Relaxed structures from a DFT study of interstitial Ti in Si3N4 (P63/m)

They can include metastable forms and reference structures, such as a clean host or a free molecule. Learned potentials proposed many of the starting structures, and made any amorphous part.

A periodic cell (N48Si36Ti, net moment 2 μB), relaxed in DD-RSH-CAM:
85
Lattice="3.8028 -6.5866 5.8122 -7.6055 0 5.8122 -3.8028 -6.5866 -5.8122" pbc="T T T"
N -2.781 -8.772 -2.182
N -6.214 -6.377 -2.181
N -2.423 -4.62 -2.179
N -1.039 -10.957 -0.697
Si -3.592 -9.265 -0.728
N -5.168 -8.542 -0.73
N -8.983 -6.803 -0.711
N -1.413 -6.799 -0.728
Si -6.229 -5.426 -0.73
Si -1.591 -5.071 -0.727
N -4.82 -4.409 -0.732
N -1.401 -2.026 -0.679
Si -0.206 -10.492 0.743
N -7.604 -8.788 0.725
N -2.785 -8.768 0.725
N 0.013 -8.782 0.725
Si -6.014 -8.106 0.719
Si -8.981 -7.752 0.736
Si -1.377 -7.751 0.722
N -6.193 -6.378 0.72
N -2.437 -4.635 0.723
Si -4.013 -3.912 0.721
N -3.809 -2.195 0.735
Si -2.224 -1.523 0.744
Si -7.382 -2.689 2.144
Si -2.435 -12.007 2.184
N -3.839 -10.993 2.176
N -1.025 -10.989 2.192
Si -3.602 -9.278 2.168
N -5.182 -8.557 2.171
N -9.012 -6.803 2.186
N -1.391 -6.801 2.173
Si -6.223 -5.43 2.169
Si 1.367 -5.423 2.158
Si -9.195 -5.082 2.19
Si -1.592 -5.079 2.164
N -7.607 -4.395 2.177
N -4.825 -4.405 2.174
N -0.006 -4.386 2.166
Si 0.198 -2.669 2.184
N -1.379 -1.958 2.194
Si -0.2 -10.486 3.637
N -7.604 -8.783 3.628
N -2.778 -8.775 3.613
N 0.036 -8.77 3.629
Si -6.016 -8.095 3.614
Si -1.368 -7.757 3.621
Si -8.988 -7.747 3.636
N -6.199 -6.374 3.619
N 1.481 -6.354 3.629
N -2.424 -4.632 3.611
Si -4 -3.921 3.621
N -3.797 -2.204 3.639
N -6.633 -2.129 3.634
Si -2.21 -1.512 3.64
Si -5.17 -1.168 3.647
N -6.269 -11.26 3.658
Si -7.83 -10.489 3.661
Si 1.653 -8.097 3.652
Si -5.399 -11.668 5.108
N -3.816 -10.982 5.08
Si -3.597 -9.272 5.061
N -5.174 -8.546 5.057
N -1.407 -6.8 5.072
Si -6.23 -5.425 5.069
Si 1.391 -5.421 5.098
Si -1.579 -5.068 5.06
N -7.607 -4.389 5.079
N -4.822 -4.411 5.066
N 0.007 -4.395 5.07
Si -7.411 -2.674 5.105
N -2.764 -8.808 6.502
Si -6.01 -8.096 6.51
Si -1.391 -7.757 6.52
N -6.228 -6.374 6.516
N 1.407 -6.378 6.546
N -2.401 -4.565 6.483
Si -3.998 -3.917 6.512
N -6.234 -11.218 6.56
N -6.586 -2.18 6.55
N -5.139 -8.504 7.959
N -1.481 -6.823 7.988
Si -1.654 -5.08 7.965
N -4.776 -4.462 7.983
Ti -3.803 -6.589 8.715

A periodic cell (N48Si36Ti, charge -1, net moment 1 μB), relaxed in DD-RSH-CAM:
85
Lattice="3.8028 -6.5866 5.8122 -7.6055 0 5.8122 -3.8028 -6.5866 -5.8122" pbc="T T T"
N -2.789 -8.772 -2.178
N -6.202 -6.375 -2.177
N -2.418 -4.618 -2.178
N -1.057 -10.942 -0.673
Si -3.599 -9.265 -0.728
N -5.178 -8.542 -0.732
N -8.947 -6.791 -0.672
N -1.422 -6.803 -0.73
Si -6.224 -5.426 -0.727
Si -1.587 -5.073 -0.727
N -4.808 -4.42 -0.731
N -1.406 -2.034 -0.674
Si -0.21 -10.489 0.749
N -7.603 -8.788 0.726
N -2.797 -8.757 0.723
N 0.004 -8.781 0.726
Si -6.018 -8.104 0.72
Si -8.977 -7.751 0.749
Si -1.382 -7.751 0.72
N -6.183 -6.374 0.723
N -2.427 -4.635 0.724
Si -4.007 -3.912 0.72
N -3.808 -2.197 0.725
Si -2.222 -1.527 0.748
Si -2.432 -12.005 2.191
N -3.833 -10.99 2.171
N -1.019 -10.989 2.201
Si -3.608 -9.276 2.164
N -5.188 -8.559 2.17
N -9.002 -6.799 2.201
N -1.403 -6.803 2.17
Si -6.228 -5.413 2.165
Si -9.178 -5.069 2.191
Si -1.572 -5.076 2.165
N -7.6 -4.362 2.17
N -4.816 -4.405 2.171
N 0.025 -4.414 2.171
Si 0.202 -2.694 2.19
N -1.384 -1.978 2.201
Si -0.194 -10.488 3.64
N -7.611 -8.816 3.634
N -2.783 -8.775 3.604
N 0.03 -8.774 3.633
Si -6.033 -8.109 3.614
Si -8.983 -7.765 3.64
Si -1.371 -7.759 3.613
N -6.209 -6.378 3.603
N -2.418 -4.612 3.604
Si -4.004 -3.897 3.615
N -3.828 -2.176 3.634
Si -2.231 -1.514 3.64
N -6.237 -11.261 3.658
Si -7.83 -10.56 3.658
Si 1.65 -8.091 3.657
N 1.459 -6.361 3.659
N -6.634 -2.144 3.658
Si -5.23 -1.114 3.657
Si -5.392 -11.671 5.113
N -3.807 -10.983 5.078
Si -3.593 -9.275 5.056
N -5.177 -8.557 5.053
N -1.411 -6.795 5.053
Si -6.234 -5.426 5.056
Si 1.392 -5.424 5.114
Si -1.581 -5.063 5.057
N -7.608 -4.389 5.079
N -4.821 -4.413 5.053
N 0.005 -4.394 5.079
Si -7.41 -2.672 5.113
N -2.746 -8.822 6.478
Si -6.017 -8.093 6.503
Si -1.392 -7.753 6.503
N -6.264 -6.386 6.477
N -2.396 -4.557 6.479
Si -3.998 -3.918 6.504
N -6.232 -11.207 6.564
N 1.411 -6.383 6.565
N -6.588 -2.177 6.564
Si -3.579 -9.204 7.959
N -5.172 -8.503 7.959
N -1.459 -6.817 7.958
Si -6.179 -5.476 7.96
Si -1.65 -5.086 7.96
N -4.775 -4.446 7.959
Ti -3.803 -6.589 8.714

A periodic cell (N48Si36Ti, charge -2), relaxed in DD-RSH-CAM with forces of up to 0.12 eV/Å left:
85
Lattice="3.8028 -6.5866 5.8122 -7.6055 0 5.8122 -3.8028 -6.5866 -5.8122" pbc="T T T"
N -2.796 -8.757 -2.18
N -6.19 -6.378 -2.181
N -2.427 -4.631 -2.181
N -1.088 -10.871 -0.667
Si -3.584 -9.277 -0.726
N -5.168 -8.547 -0.732
N -8.864 -6.803 -0.669
N -1.422 -6.794 -0.733
Si -6.243 -5.433 -0.728
Si -1.584 -5.056 -0.727
N -4.818 -4.428 -0.732
N -1.453 -2.093 -0.672
Si -0.21 -10.477 0.749
N -7.596 -8.8 0.732
N 0.013 -8.769 0.735
N -2.797 -8.749 0.728
Si -6.015 -8.109 0.717
Si -8.966 -7.757 0.748
Si -1.377 -7.745 0.718
N -6.177 -6.376 0.726
N -2.432 -4.638 0.727
Si -4.012 -3.913 0.717
N -3.82 -2.197 0.731
Si -2.231 -1.533 0.747
Si -2.44 -12.009 2.185
N -3.837 -10.989 2.167
N -1.029 -10.986 2.198
Si -3.611 -9.276 2.165
N -5.184 -8.546 2.173
N -8.994 -6.795 2.196
N -1.415 -6.805 2.174
Si -6.227 -5.413 2.166
Si -9.18 -5.063 2.184
Si -1.568 -5.077 2.164
N -7.598 -4.361 2.166
N -4.807 -4.418 2.172
N 0.03 -4.416 2.166
Si 0.21 -2.695 2.184
N -1.383 -1.987 2.196
N -6.238 -11.247 3.646
Si -0.201 -10.494 3.639
N -7.61 -8.804 3.638
N -2.788 -8.779 3.606
N 0.015 -8.78 3.635
Si -6.032 -8.105 3.62
Si -8.984 -7.758 3.638
Si -1.378 -7.76 3.619
N -6.212 -6.374 3.606
N 1.447 -6.371 3.646
N -2.411 -4.614 3.604
Si -4 -3.903 3.617
N -3.818 -2.186 3.635
N -6.622 -2.147 3.644
Si -2.224 -1.518 3.639
Si -7.836 -10.553 3.666
Si 1.639 -8.102 3.663
Si -5.218 -1.114 3.663
Si -5.429 -11.703 5.104
N -3.829 -10.994 5.074
Si -3.601 -9.287 5.056
N -5.18 -8.558 5.057
N -1.406 -6.796 5.056
Si -6.242 -5.41 5.054
Si 1.435 -5.441 5.104
Si -1.565 -5.063 5.054
N -7.608 -4.363 5.073
N -4.82 -4.409 5.055
N 0.026 -4.407 5.074
Si -7.418 -2.625 5.102
N -2.736 -8.848 6.468
Si -6.003 -8.077 6.513
Si -1.408 -7.75 6.512
N -6.301 -6.378 6.464
N -2.376 -4.53 6.464
Si -3.991 -3.935 6.511
N -6.235 -11.201 6.563
N 1.406 -6.389 6.564
N -6.581 -2.177 6.561
Si -6.167 -5.484 7.949
Si -1.663 -5.091 7.949
Si -3.576 -9.197 7.95
N -5.185 -8.526 7.973
N -1.425 -6.817 7.97
N -4.79 -4.417 7.969
Ti -3.801 -6.582 8.781

A periodic cell (N48Si36Ti, charge -3, net moment 1 μB), relaxed in DD-RSH-CAM:
85
Lattice="3.8028 -6.5866 5.8122 -7.6055 0 5.8122 -3.8028 -6.5866 -5.8122" pbc="T T T"
N -2.8 -8.761 -2.178
N -6.186 -6.374 -2.178
N -2.421 -4.631 -2.178
Si -3.586 -9.275 -0.725
N -5.17 -8.542 -0.732
N -1.428 -6.797 -0.734
Si -6.238 -5.433 -0.726
Si -1.583 -5.059 -0.723
N -4.812 -4.428 -0.732
N -1.455 -2.097 -0.652
N -1.088 -10.867 -0.647
N -8.858 -6.803 -0.649
N -7.6 -8.809 0.735
N 0.019 -8.766 0.735
N -2.797 -8.745 0.727
Si -6.021 -8.115 0.716
Si -1.372 -7.745 0.716
N -6.171 -6.379 0.727
N -2.436 -4.639 0.726
Si -4.016 -3.905 0.718
N -3.828 -2.189 0.734
Si -0.206 -10.474 0.76
Si -8.966 -7.763 0.757
Si -2.237 -1.532 0.756
Si -2.432 -12.006 2.186
N -3.827 -10.986 2.164
N -1.021 -10.983 2.208
Si -3.608 -9.273 2.165
N -5.183 -8.548 2.169
N -8.997 -6.8 2.207
N -1.419 -6.804 2.17
Si -6.225 -5.416 2.167
Si -9.18 -5.066 2.185
Si -1.573 -5.076 2.165
N -7.598 -4.369 2.165
N -4.808 -4.418 2.169
N 0.021 -4.412 2.164
Si 0.204 -2.693 2.186
N -1.39 -1.987 2.206
N -6.214 -11.224 3.644
Si -0.192 -10.488 3.642
N -7.615 -8.819 3.639
N -2.781 -8.778 3.601
N 0.031 -8.775 3.639
Si -6.036 -8.117 3.616
Si -8.985 -7.767 3.642
Si -1.368 -7.759 3.617
N -6.214 -6.381 3.603
N 1.423 -6.361 3.645
N -2.417 -4.604 3.601
Si -4.008 -3.892 3.615
N -6.615 -2.177 3.644
N -3.83 -2.173 3.638
Si -2.233 -1.515 3.643
Si -7.838 -10.58 3.669
Si 1.666 -8.09 3.67
Si -5.243 -1.097 3.67
Si -3.6 -9.289 5.048
N -5.177 -8.556 5.049
N -1.41 -6.793 5.046
Si -6.242 -5.412 5.049
Si -1.564 -5.061 5.047
N -4.819 -4.413 5.047
Si -5.425 -11.705 5.104
N -3.825 -10.997 5.072
Si 1.436 -5.436 5.108
N -7.609 -4.365 5.071
N 0.027 -4.404 5.072
Si -7.421 -2.628 5.103
N -2.725 -8.877 6.456
Si -5.99 -8.068 6.512
Si -1.427 -7.743 6.508
N -6.328 -6.377 6.456
N -2.358 -4.51 6.456
Si -3.989 -3.953 6.512
N -6.233 -11.205 6.567
N 1.41 -6.386 6.569
N -6.585 -2.176 6.567
Si -3.572 -9.2 7.946
Si -6.175 -5.485 7.944
Si -1.657 -5.081 7.945
N -5.184 -8.534 7.968
N -1.43 -6.811 7.965
N -4.795 -4.422 7.964
Ti -3.803 -6.586 8.729

A periodic cell (N48Si36Ti, charge -4, net moment 2 μB), relaxed in DD-RSH-CAM with forces of up to 0.27 eV/Å left:
85
Lattice="3.8028 -6.5866 5.8122 -7.6055 0 5.8122 -3.8028 -6.5866 -5.8122" pbc="T T T"
N -2.833 -8.834 -2.168
N -6.174 -6.38 -2.155
N -2.567 -4.749 -2.034
N -5.21 -8.619 -0.752
N -4.85 -4.298 -0.751
N -1.076 -10.933 -0.683
Si -3.629 -9.287 -0.712
N -8.967 -6.872 -0.737
N -1.473 -6.823 -0.734
Si -6.148 -5.423 -0.676
N -1.4 -1.872 -0.74
Si -1.704 -5.08 -0.624
N -7.604 -8.787 0.684
N -2.849 -8.76 0.746
N -0.051 -8.709 0.723
Si -6.009 -8.148 0.735
Si -1.436 -7.741 0.724
N -5.885 -6.427 0.703
Si -4.033 -3.849 0.694
N -3.804 -2.144 0.703
Si -2.223 -1.473 0.714
Si -0.183 -10.449 0.848
Si -9.015 -7.775 0.755
N -2.487 -4.615 0.803
Si -9.683 -4.271 2.127
N -8.015 -4.138 2.112
Si -2.494 -12.018 2.209
N -3.88 -11.019 2.203
N -1.199 -10.939 2.182
Si -3.663 -9.3 2.204
N -5.275 -8.739 2.161
N -9.042 -6.953 2.197
N -1.485 -6.793 2.191
Si -1.612 -5.071 2.21
N -0.024 -4.403 2.159
N -4.755 -4.292 2.156
Si 0.188 -2.689 2.158
N -1.386 -1.952 2.162
Si -5.64 -5.766 2.374
Ti -7.774 -5.722 3.386
Si -0.188 -10.426 3.503
N -6.272 -11.324 3.638
Si 1.533 -7.992 3.642
Si -8.997 -7.871 3.604
Si -1.478 -7.749 3.642
N -4.717 -6.628 3.594
N 1.36 -6.282 3.644
Si -3.983 -3.878 3.63
N -6.615 -2.169 3.632
N -3.787 -2.174 3.599
Si -2.209 -1.509 3.631
Si -5.197 -1.194 3.63
Si -7.812 -10.529 3.688
N -7.589 -8.857 3.68
N -2.828 -8.837 3.656
N -0.047 -8.691 3.66
Si -5.982 -7.968 3.683
N -2.394 -4.569 3.655
Si -5.837 -5.764 4.81
Si -5.4 -11.755 5.082
N -3.804 -11.059 5.112
Si -3.646 -9.329 5.127
N -1.475 -6.789 5.086
Si 1.373 -5.373 5.111
Si -1.627 -5.074 5.107
N -7.782 -4.369 5.051
N -0.046 -4.401 5.144
N -4.799 -4.345 5.077
Si -7.459 -2.726 5.056
N -5.248 -8.709 5.171
N -6.393 -11.421 6.379
N -2.814 -8.742 6.543
Si -6.058 -8.051 6.541
Si -1.415 -7.747 6.528
N -6.06 -6.335 6.51
N -2.476 -4.667 6.549
Si -4.031 -3.895 6.536
N -6.629 -2.218 6.509
N 1.369 -6.354 6.553
Si -6.203 -5.4 7.94
Si -3.679 -9.173 7.997
N -5.191 -8.307 8.027
N -1.427 -6.821 7.986
Si -1.651 -5.098 8
N -4.823 -4.377 8.005

A periodic cell (N48Si36Ti, charge -4), relaxed in DD-RSH-CAM with forces of up to 0.23 eV/Å left:
85
Lattice="3.8028 -6.5866 5.8122 -7.6055 0 5.8122 -3.8028 -6.5866 -5.8122" pbc="T T T"
N -2.85 -8.847 -2.168
N -6.177 -6.374 -2.161
N -2.604 -4.78 -2.045
N -5.218 -8.619 -0.754
N -4.861 -4.283 -0.755
N -1.07 -10.965 -0.681
Si -3.644 -9.295 -0.712
N -8.964 -6.868 -0.711
N -1.443 -6.837 -0.746
Si -6.148 -5.415 -0.683
N -1.403 -1.86 -0.739
Si -1.735 -5.093 -0.643
N -7.599 -8.776 0.703
N -2.846 -8.763 0.734
N -0.048 -8.72 0.726
Si -6.008 -8.13 0.733
Si -1.429 -7.748 0.727
N -5.865 -6.415 0.683
Si -4.048 -3.856 0.698
N -3.812 -2.151 0.706
Si -2.235 -1.475 0.714
Si -0.185 -10.457 0.84
Si -8.999 -7.765 0.791
N -2.508 -4.639 0.795
N -5.262 -8.723 2.145
N -0.029 -4.408 2.14
Si -9.691 -4.262 2.15
Si -2.495 -12.016 2.202
N -3.877 -11.014 2.205
N -1.198 -10.937 2.176
Si -3.659 -9.294 2.199
N -1.482 -6.794 2.187
Si -1.62 -5.074 2.201
N -4.769 -4.296 2.162
N -7.994 -4.152 2.164
Si 0.174 -2.696 2.159
N -1.395 -1.954 2.159
N -8.986 -6.946 2.26
Si -5.629 -5.807 2.384
Ti -7.696 -5.665 3.366
Si -0.204 -10.42 3.509
N -6.27 -11.343 3.64
N -2.826 -8.838 3.65
Si 1.531 -7.994 3.636
Si -9.005 -7.923 3.63
Si -6.014 -7.922 3.619
Si -1.482 -7.747 3.642
N -4.672 -6.615 3.642
N 1.356 -6.286 3.626
N -2.388 -4.561 3.649
Si -3.981 -3.876 3.626
N -6.621 -2.162 3.642
N -3.789 -2.17 3.599
Si -2.213 -1.504 3.63
Si -5.197 -1.191 3.648
Si -7.812 -10.555 3.689
N -7.604 -8.894 3.694
N -0.049 -8.688 3.659
Si -5.767 -5.734 4.789
N -7.839 -4.354 5.037
Si -5.395 -11.75 5.087
N -3.805 -11.047 5.123
Si -3.664 -9.311 5.113
N -5.266 -8.703 5.146
N -1.476 -6.789 5.088
Si 1.367 -5.385 5.104
Si -1.631 -5.074 5.103
N -0.048 -4.408 5.14
N -4.783 -4.302 5.089
Si -7.467 -2.723 5.068
N -6.375 -11.413 6.396
N -2.824 -8.74 6.54
Si -6.055 -8.057 6.52
Si -1.419 -7.748 6.53
N -6.063 -6.341 6.481
Si -4.016 -3.884 6.547
N -6.63 -2.196 6.528
N 1.355 -6.358 6.551
N -2.468 -4.665 6.553
Si -6.207 -5.406 7.916
Si -3.668 -9.163 7.999
N -5.191 -8.324 8.018
N -1.43 -6.827 7.995
Si -1.645 -5.103 8.001
N -4.822 -4.392 8

A periodic cell (N48Si36Ti, charge -2, net moment 2 μB), relaxed in DD-RSH-CAM:
85
Lattice="3.8028 -6.5866 5.8122 -7.6055 0 5.8122 -3.8028 -6.5866 -5.8122" pbc="T T T"
N -2.791 -8.776 -2.172
N -6.199 -6.372 -2.173
N -2.412 -4.617 -2.171
N -1.059 -10.941 -0.655
Si -3.6 -9.269 -0.726
N -5.179 -8.541 -0.731
N -8.945 -6.789 -0.657
N -1.425 -6.807 -0.733
Si -6.222 -5.425 -0.725
Si -1.582 -5.075 -0.722
N -4.804 -4.42 -0.731
N -1.404 -2.034 -0.658
N -7.606 -8.786 0.726
N -2.802 -8.757 0.724
N 0.001 -8.781 0.726
Si -6.023 -8.103 0.715
Si -1.384 -7.752 0.717
N -6.179 -6.371 0.725
N -2.427 -4.637 0.723
Si -4.005 -3.908 0.719
N -3.807 -2.195 0.725
Si -0.21 -10.49 0.761
Si -8.981 -7.751 0.758
Si -2.221 -1.526 0.757
Si -2.437 -12.002 2.194
N -3.84 -10.99 2.168
N -1.022 -10.989 2.212
Si -3.615 -9.278 2.165
N -5.194 -8.561 2.163
N -9.003 -6.796 2.211
N -1.406 -6.805 2.166
Si -6.227 -5.408 2.165
Si -9.175 -5.062 2.195
Si -1.569 -5.078 2.162
N -7.596 -4.354 2.169
N -4.815 -4.401 2.165
N 0.029 -4.422 2.168
Si 0.203 -2.701 2.196
N -1.384 -1.985 2.21
Si -0.188 -10.485 3.64
N -7.616 -8.825 3.636
N -2.781 -8.775 3.594
N 0.038 -8.773 3.636
Si -6.037 -8.117 3.61
Si -8.984 -7.771 3.641
Si -1.366 -7.762 3.611
N -6.208 -6.383 3.594
N -2.419 -4.606 3.595
Si -4.006 -3.889 3.608
N -3.833 -2.168 3.636
Si -2.234 -1.513 3.643
N -6.226 -11.254 3.665
Si -7.834 -10.58 3.661
Si 1.666 -8.089 3.662
N 1.457 -6.358 3.665
N -6.633 -2.149 3.664
Si -5.242 -1.1 3.662
Si -3.593 -9.274 5.045
N -5.178 -8.557 5.045
N -1.413 -6.795 5.041
Si -6.23 -5.427 5.047
Si -1.581 -5.065 5.047
N -4.818 -4.412 5.043
Si -5.391 -11.67 5.118
N -3.803 -10.983 5.08
Si 1.395 -5.426 5.121
N -7.605 -4.391 5.079
N 0.004 -4.396 5.08
Si -7.408 -2.672 5.114
N -2.745 -8.821 6.462
Si -6.017 -8.094 6.499
Si -1.394 -7.751 6.496
N -6.264 -6.388 6.462
N -2.399 -4.557 6.462
Si -4 -3.919 6.502
N -6.231 -11.207 6.572
N 1.413 -6.383 6.576
N -6.591 -2.178 6.573
Si -3.575 -9.188 7.957
N -5.18 -8.509 7.952
N -1.456 -6.818 7.95
Si -6.168 -5.488 7.954
Si -1.666 -5.088 7.955
N -4.776 -4.442 7.951
Ti -3.802 -6.587 8.711

A periodic cell (N48Si36Ti, charge +3, net moment 1 μB), relaxed in HSE06 with forces of up to 0.11 eV/Å left:
85
Lattice="3.8028 -6.5866 5.8122 -7.6055 0 5.8122 -3.8028 -6.5866 -5.8122" pbc="T T T"
Ti -3.827 -6.606 -4.255
N -2.796 -8.744 -2.167
N -6.179 -6.366 -2.173
N -2.419 -4.603 -2.159
N -1.02 -10.975 -0.735
Si -3.589 -9.27 -0.697
N -5.163 -8.544 -0.719
N -8.999 -6.794 -0.736
N -1.42 -6.772 -0.718
Si -6.237 -5.418 -0.699
Si -1.576 -5.044 -0.697
N -4.824 -4.418 -0.717
N -1.388 -1.974 -0.741
Si -0.244 -10.43 0.703
N -7.585 -8.793 0.734
N -2.76 -8.781 0.741
N 0.005 -8.76 0.735
Si -5.996 -8.098 0.738
Si -8.906 -7.744 0.698
Si -1.387 -7.721 0.737
N -6.232 -6.381 0.74
N -2.415 -4.572 0.743
Si -4.021 -3.917 0.739
N -3.822 -2.193 0.734
Si -2.253 -1.575 0.69
Si -2.51 -11.992 2.21
Si -5.418 -11.647 2.178
N -0.946 -11.154 2.174
N -3.829 -10.949 2.18
Si -3.602 -9.226 2.191
N -5.179 -8.535 2.19
N -9.195 -6.768 2.163
N -1.42 -6.791 2.188
Si -6.203 -5.427 2.19
Si 1.391 -5.441 2.177
Si -1.608 -5.08 2.191
Si -9.157 -4.996 2.217
N -7.587 -4.377 2.178
N -4.813 -4.409 2.189
N -0.005 -4.407 2.181
Si -7.388 -2.653 2.175
Si 0.253 -2.743 2.21
N -1.266 -1.807 2.163
N -6.253 -11.205 3.634
Si -7.822 -10.472 3.614
N -7.616 -8.754 3.616
N -2.779 -8.778 3.64
N -0.013 -8.791 3.615
Si -6.017 -8.086 3.639
Si 1.578 -8.113 3.61
Si -1.39 -7.742 3.638
N -6.222 -6.366 3.64
N 1.426 -6.385 3.633
N -2.409 -4.59 3.64
Si -4.002 -3.908 3.636
N -3.78 -2.189 3.613
N -6.585 -2.15 3.63
Si -5.169 -1.154 3.611
Si -0.202 -10.493 3.665
Si -8.992 -7.733 3.661
Si -2.212 -1.506 3.664
Si -5.399 -11.663 5.063
N -3.826 -10.974 5.107
Si -3.605 -9.254 5.088
N -5.196 -8.569 5.086
N -1.385 -6.79 5.087
Si -6.217 -5.414 5.089
Si 1.396 -5.42 5.065
Si -1.588 -5.07 5.089
N -7.592 -4.361 5.113
N -4.827 -4.379 5.084
N 0.013 -4.403 5.109
Si -7.404 -2.655 5.062
N -2.794 -8.75 6.536
Si -6.001 -8.082 6.533
Si -1.405 -7.731 6.535
N -6.186 -6.369 6.537
N -2.43 -4.621 6.537
Si -4.007 -3.927 6.534
N -6.343 -11.365 6.561
N 1.603 -6.388 6.567
N -6.666 -1.994 6.561
N -5.192 -8.587 7.981
N -1.37 -6.777 7.984
N -4.851 -4.369 7.985

A periodic cell (N48Si36Ti, charge +3, net moment 1 μB), relaxed in DD-RSH-CAM with forces of up to 0.16 eV/Å left:
85
Lattice="3.8028 -6.5866 5.8122 -7.6055 0 5.8122 -3.8028 -6.5866 -5.8122" pbc="T T T"
Ti -3.846 -6.633 -4.184
N -2.813 -8.736 -2.174
N -6.161 -6.359 -2.178
N -2.413 -4.608 -2.161
N -1.014 -10.968 -0.739
Si -3.597 -9.266 -0.695
N -5.17 -8.543 -0.721
N -8.999 -6.803 -0.738
N -1.42 -6.776 -0.718
Si -6.23 -5.412 -0.699
Si -1.573 -5.049 -0.697
N -4.817 -4.414 -0.719
N -1.397 -1.969 -0.744
Si -0.231 -10.431 0.698
N -7.593 -8.784 0.735
N -2.771 -8.777 0.743
N 0.003 -8.759 0.734
Si -6.003 -8.092 0.737
Si -8.92 -7.742 0.702
Si -1.391 -7.728 0.736
N -6.225 -6.374 0.739
N -2.412 -4.579 0.744
Si -4.014 -3.917 0.737
N -3.819 -2.192 0.734
Si -2.257 -1.564 0.685
Si -2.504 -11.984 2.207
Si -5.416 -11.651 2.18
N -0.933 -11.157 2.169
N -3.827 -10.951 2.179
Si -3.613 -9.226 2.192
N -5.186 -8.532 2.189
N -9.198 -6.77 2.172
N -1.421 -6.8 2.189
Si -6.197 -5.419 2.189
Si 1.399 -5.442 2.176
Si -1.606 -5.091 2.191
Si -9.152 -5 2.213
N -7.586 -4.376 2.177
N -4.806 -4.404 2.188
N -0.003 -4.416 2.18
Si 0.248 -2.759 2.206
Si -7.392 -2.652 2.174
N -1.267 -1.808 2.161
N -6.248 -11.207 3.636
Si -7.814 -10.472 3.611
N -7.617 -8.753 3.616
N -2.783 -8.78 3.639
N -0.012 -8.791 3.616
Si -6.02 -8.081 3.639
Si 1.576 -8.106 3.606
Si -1.393 -7.747 3.639
N -6.22 -6.36 3.637
N 1.429 -6.38 3.633
N -2.404 -4.594 3.638
Si -3.996 -3.909 3.637
N -6.591 -2.151 3.631
N -3.781 -2.188 3.613
Si -5.175 -1.158 3.609
Si -0.19 -10.493 3.663
Si -8.996 -7.74 3.665
Si -2.219 -1.5 3.665
Si -5.397 -11.674 5.065
N -3.826 -10.979 5.104
Si -3.611 -9.258 5.085
N -5.199 -8.566 5.086
N -1.387 -6.795 5.088
Si -6.213 -5.408 5.087
Si 1.405 -5.411 5.062
Si -1.583 -5.074 5.089
N -7.592 -4.359 5.111
N -4.822 -4.376 5.086
N 0.016 -4.4 5.105
Si -7.417 -2.652 5.061
N -2.798 -8.755 6.533
Si -6.005 -8.077 6.532
Si -1.409 -7.738 6.534
N -6.186 -6.364 6.534
N -2.423 -4.62 6.537
Si -3.998 -3.922 6.534
N -6.342 -11.371 6.562
N 1.608 -6.38 6.568
N -6.678 -1.992 6.565
N -5.193 -8.581 7.979
N -1.375 -6.782 7.982
N -4.844 -4.37 7.982
